Simulation summary

[PBE] wurtzite ZnS (P63mc), under -0.5% of biaxial strain in the (0001) plane: lattice constant a = 3.827 Å, unit-cell parameter c = 6.326 Å; vs experiment: unstrained ZnS (wurtzite, P63mc): a = 3.811, c = 6.234 Å (300 K)
[PBEsol] In5AlN6 (P3m1): lattice constant a = 3.463 Å, unit-cell parameter c = 16.90 Å
[r²SCAN] RbZn4As3 (P4/mmm): lattice constant a = 4.150 Å, unit-cell parameter c = 10.40 Å; vs experiment: a = 4.171, c = 10.355 Å (200 K, diffraction)
[r²SCAN] KSnO3 (P4mm), Pb on the Sn site, 12.5% Pb doping: lattice constant a = 3.792 Å, unit-cell parameter c = 5.817 Å, ⟨dNN⟩ (dopant site, 5-fold coordination) = 2.122 Å, ΔV/V (per-atom volumes) = 1.219 %
[PBE] In2PAs (P1), Pb substituting for In (site 2 of 6), 1 in 12: lattice constant a = 4.313 Å, b lattice parameter = 7.470 Å, unit-cell parameter c = 11.40 Å, ⟨dNN⟩ (dopant site, 4-fold coordination) = 2.753 Å, ΔV/V (per-atom volumes) = 1.893 %
[r²SCAN] Al4SbPAs2 (Pm): lattice constant a = 6.673 Å, b lattice parameter = 4.055 Å, unit-cell parameter c = 7.028 Å
[r²SCAN] ordered Mg0.5Cd0.5SnO3 (R3), Al on the Sn site (site 1 of 2), on 1 of 8 sublattice sites: lattice constant a = 5.340 Å, unit-cell parameter c = 14.37 Å, ⟨dNN⟩ (dopant site, 6-fold coordination) = 1.953 Å, ΔV/V (per-atom volumes) = -2.051 %
[PBEsol] AlBNAs (Cm), Sn substituting for As, under -1.5% of biaxial strain in the (10-10) plane (on the ordered crystal's own axes), 11.1% Sn: lattice constant a = 5.705 Å, b lattice parameter = 3.200 Å, unit-cell parameter c = 5.686 Å, ⟨dNN⟩ (dopant site, 3-fold coordination) = 2.204 Å, ΔV/V (per-atom volumes) = 0.752 %
[PBEsol] PtPdSi2 (Pmn21): lattice constant a = 3.539 Å, b lattice parameter = 5.553 Å, unit-cell parameter c = 5.993 Å
[PBEsol] Si3CGe2 (P3m1), Sb on the Ge site (site 1 of 2), on 1 of 8 sublattice sites: lattice constant a = 3.674 Å, unit-cell parameter c = 9.101 Å, ⟨dNN⟩ (dopant site, 4-fold coordination) = 2.508 Å, ΔV/V (per-atom volumes) = 2.566 %
[PBEsol] ordered Hf0.5Ti0.5O2 (P21): lattice constant a = 4.945 Å, b lattice parameter = 5.033 Å, unit-cell parameter c = 5.113 Å
[PBE] Ge6Si (P-1): lattice constant a = 4.044 Å, b lattice parameter = 9.014 Å, unit-cell parameter c = 9.886 Å
[LDA] In5P2As2Sb (I-4m2): lattice constant a = 4.275 Å, unit-cell parameter c = 30.14 Å, calculated density = 5.473 g/cc, average nearest-neighbor distance = 2.593 Å, minimum nearest-neighbour distance = 2.558 Å
[LDA] ordered Mg0.5Zn0.5O (P-4m2), Mn on the Zn site, on 1 of 8 sublattice sites: lattice constant a = 3.219 Å, unit-cell parameter c = 4.443 Å, ⟨dNN⟩ (dopant site, 4-fold coordination) = 1.994 Å, ΔV/V (per-atom volumes) = 0.477 %
[PBE] NaCuO (I4/mmm): lattice constant a = 8.903 Å, unit-cell parameter c = 4.746 Å; vs experiment: a = 8.87, c = 4.67 Å (diffraction)
[PBEsol] ZrVF6 (I4/mmm), Ta on the Zr site, on 1 of 4 sublattice sites: lattice constant a = 5.698 Å, unit-cell parameter c = 8.038 Å, ⟨dNN⟩ (dopant site, 6-fold coordination) = 1.993 Å, ΔV/V (per-atom volumes) = -0.759 %